Computed values

Calculations on CuO (copper monoxide) (space group P4_2/mmc) (8 GPa) with DFT-PBE yield a calculated bandgap energy of 0.0 eV.

Calculations on AlNbO4 (space group Pbcn) (-2.4% biaxial strain in the (001) plane) with PBE0 yield a calculated bandgap energy of 5.0 eV.

With r2SCAN+rVV10, we obtain for Ge8SSe7 (space group Pm) (+1.2% biaxial strain in the (001) plane) a calculated bandgap energy of 1.2 eV.

Calculations on Zr2CN (space group R-3m) (+1% biaxial strain in the (0001) plane) with DFT-PBEsol yield a calculated bandgap energy of 0.0 eV.

With GW (G0W0 from LDA), we obtain for MgGeO3 (magnesium metagermanate) (space group P4mm) (1.5 GPa) a calculated bandgap energy of 3.6 eV. When MgGeO3 (Pbca) at ambient pressure is measured, the optical gap is 5.68 eV (polycrystal, 295 K, diffuse reflectance).

With PBE0, we obtain for NaScZr2O6 (space group Amm2) a calculated bandgap energy of 5.3 eV.

With PBE0@PBE, we obtain for Cs4BiTaCl12 (space group R-3m) a calculated bandgap energy of 3.0 eV.

With hybrid DFT (HSE06), we obtain for 3C-SiC (space group F-43m) a calculated bandgap energy of 2.3 eV. Experimentally, it has a band gap of 2.3 eV (β (cubic, 3C)).

Calculations on ordered In0.25Ga0.75Se (space group P3m1) with HSE06@PBE yield a calculated bandgap energy of 1.3 eV.

With r2SCAN+rVV10, we obtain for GeSb2S4 (space group R3m) (+1% uniaxial strain along [0001]) a calculated bandgap energy of 0.3 eV.

With DFT (r2SCAN), we obtain for InGa3NSb3 (space group R3m) a calculated bandgap energy of 0.0 eV.

Calculations on AgNO2 (silver(I) nitrite) (space group Imm2) (uniaxial [100] strain of -1.2%) with HSE06@PBE yield a calculated bandgap energy of 2.7 eV.